{"formula": "trigonal Sr₄ZnSi₇", "sg": "P3m1", "xc": "r2SCAN", "mean atomic volume [Å³ per atom]": 23}
{"formula": "In4Se2S", "sg": "Pnnm", "xc": "HSE06", "computed bandgap [eV]": 0.6}
{"formula": "SnIrO4", "sg": "Cmmm", "xc": "r2SCAN", "mean atomic volume [Å³ per atom]": 11}
{"formula": "orthorhombic BeGaAlO₄", "sg": "Pnma", "xc": "HSE06", "computed direct band gap [eV]": 6.51, "computed energy gap including spin-orbit interaction [eV]": 6.51}
{"formula": "tetragonal Li₂Pd₂H₃", "sg": "P4/mmm", "xc": "r2SCAN", "K_0 [GPa]": 94}
{"formula": "rhombohedral MgMnGe₂O₆", "sg": "R3", "xc": "r2SCAN+U", "mean atomic volume [Å³ per atom]": 10}
{"formula": "Ca3Sc4O8", "sg": "Cmcm", "xc": "r2SCAN", "polarization-dependent reflectance difference (633 nm) [points]": 28, "⟨ε_2^inter⟩ (λ = 800–2500 nm)": 8.8, "mean absorption cross section per unit volume of a small sphere in water at wavelengths from 700 to 1350 nm [μm² per μm³]": 36.2, "mean absorption cross section per unit volume of a small sphere in water at wavelengths from 400 to 700 nm [μm² per μm³]": 10.9}
{"formula": "cubic TiTaWRe", "sg": "F4̄3m", "xc": "r2SCAN", "mean atomic volume [Å³ per atom]": 16}
{"formula": "tetragonal TaNiPt₂", "sg": "I4/mmm", "xc": "r2SCAN", "formation energy [eV atom⁻¹]": -0.7}
{"formula": "rhombohedral TiTaRe₂ (101̄0) surface", "sg": "R3̄m", "xc": "PBEsol", "surface formation energy [J/m²]": 3.5}
{"formula": "rhombohedral In₂Se₃", "sg": "R3m", "case": "temperature: 300", "xc": "Boltzmann equation in r2SCAN+rVV10", "BTE-calculated mean phonon thermal conductivity κ_ph at 300 K using the r²SCAN functional [W/(m K)]": 3.36, "smallest principal value of the lattice thermal conductivity tensor at 300 K from the Boltzmann transport equation with r²SCAN [W/(m K)]": 0.95, "lattice thermal conductivity anisotropy ratio κ_max/κ_min at 300 K (BTE, r2SCAN)": 4.79, "mean phonon Γ/ω at 300 K (r2SCAN BTE) [%]": 2.13, "wave-like tunneling fraction of the lattice thermal conductivity at 300 K from the Boltzmann transport equation with r2SCAN [%]": 1.98, "experiment": "In2Se3 (α1, hexagonal): thermal conductivity 1.05 W/(m K) (300 K, lattice part)"}
{"formula": "monoclinic SrSb₂", "sg": "P2₁/m", "xc": "HSE06 with spin-orbit coupling", "energy gap E_g from HSE06 with spin-orbit interaction [eV]": 0.00, "signed inversion gap at the HSE06 level (positive if normal, negative if inverted) [eV]": -0.84, "topological gap (HSE06) [eV]": 0.00}
{"formula": "orthorhombic Ca₃OsN₃ (010) surface", "sg": "Cmcm", "xc": "r2SCAN", "vacuum work function [eV]": 1.5}
{"formula": "Ag2HgGeS4", "sg": "I-42m", "case": "(001) surface", "xc": "r2SCAN", "surface formation energy [J/m²]": 0.3}
{"formula": "tetragonal Ag₂InGaTe₄ (110) surface", "sg": "I4̄", "xc": "r2SCAN", "surface formation energy [J/m²]": 0.3}
{"formula": "tetragonal SnP₂", "sg": "P4̄2₁m", "case": "temperature: 900, bands: hse06, carriers: holes, doping: 19", "xc": "strained cells' stresses (r2SCAN+rVV10)", "longitudinal elastic modulus (AMSET input) [GPa]": 77}
{"formula": "Rb2FeGeO4", "sg": "I-4", "xc": "r2SCAN+U", "total magnetic moment per atom [μB per atom]": 0.0}
{"formula": "tetragonal TlSn₂Br₅", "sg": "I4/mcm", "case": "carriers: holes", "xc": "HSE06 with spin-orbit coupling where it matters, averaged at 300 K", "direction-averaged hole mass from HSE06 [m₀]": 1.53}
{"formula": "orthorhombic TeSeO₄", "sg": "Pbam", "xc": "HSE06+D3", "computed bandgap [eV]": 4.5}
{"formula": "orthorhombic CuPtO₂", "sg": "Pmna", "case": "temperature: 300", "xc": "r2SCAN+U", "r2SCAN+U BTE 4ph share of heat-carrying phonon scattering at T = 300 K [%]": 14.0, "phonon mean free path at 50% cumulative lattice thermal conductivity at 300 K (BTE, r2SCAN+U) [nm]": 198.0, "increase in κ_L for isotopically pure versus natural material at 300 K in r2SCAN+U [%]": 2.3}
{"formula": "Sn3Ge5Si2O20", "sg": "P2", "case": "(021) surface", "xc": "r2SCAN", "surface formation energy [J/m²]": 1.3}
{"formula": "monoclinic BiCd₂BF₄", "sg": "C2", "xc": "HSE06", "formation energy [eV atom⁻¹]": -2.0}
{"formula": "orthorhombic AgHg₂GaTe₄", "sg": "Pmn2₁", "case": "temperature: 300", "xc": "Boltzmann equation in r2SCAN+rVV10", "BTE-calculated mean phonon thermal conductivity κ_ph at 300 K using the r²SCAN functional [W/(m K)]": 0.46, "smallest principal value of the lattice thermal conductivity tensor at 300 K from the Boltzmann transport equation with r²SCAN [W/(m K)]": 0.39, "lattice thermal conductivity anisotropy ratio κ_max/κ_min at 300 K (BTE, r2SCAN)": 1.28, "mean phonon Γ/ω at 300 K (r2SCAN BTE) [%]": 7.00, "wave-like tunneling fraction of the lattice thermal conductivity at 300 K from the Boltzmann transport equation with r2SCAN [%]": 21.30}
{"formula": "orthorhombic Be₆SiO₈", "sg": "Pmn2₁", "xc": "r2SCAN", "mass density [g cm⁻³]": 3.04, "signed distance to the hull of all other phases (positive above) [meV/atom]": 47, "cohesive energy [eV atom⁻¹]": 6.29}
{"formula": "trigonal MgZn₄O₅", "sg": "P3m1", "xc": "HSE06", "computed direct band gap [eV]": 2.73, "experiment": "Zn0.8Mg0.2O (alloy, Fm-3m): smallest direct gap 4.73 eV (film, abstract says band gap)"}
{"formula": "cubic AgPbBi₃Te₃ (110) surface", "sg": "Pm3̄m", "xc": "r2SCAN+rVV10", "remark": "perhaps lowered by a distortion", "surface formation energy [J/m²]": 0.5}
{"formula": "tetragonal K₂BaO", "sg": "P4/nmm", "xc": "r2SCAN", "shear modulus μ [GPa]": 5, "elastic modulus [GPa]": 13}
{"formula": "orthorhombic BiCoRh₂O₅", "sg": "Cmcm", "xc": "r2SCAN+U", "maximum atomic magnetic moment μ_max [Bohr magnetons]": 2.48, "spontaneous magnetization [T]": 0.23, "absolute DOS spin polarization at E_F [%]": 84, "min(E_non-FM) − E_FM [meV per magnetic atom]": 7}
{"formula": "tetragonal AgCuIn₂S₄", "sg": "I4̄", "xc": "r2SCAN", "formation energy [eV atom⁻¹]": -0.6}
{"formula": "cubic YZrN₂", "sg": "Fd3̄m", "xc": "r2SCAN, for the best-conducting or the mean polarisation", "lowest plasmon energy for the most conductive or the average polarisation [eV]": 2.39}
{"formula": "CuAuAl2Te4", "sg": "I-42m", "xc": "r2SCAN+rVV10", "total magnetic moment per atom [μB per atom]": 0.0}
{"formula": "monoclinic SnMo₅O₈", "sg": "P2₁/c", "xc": "r2SCAN", "K_0 [GPa]": 175}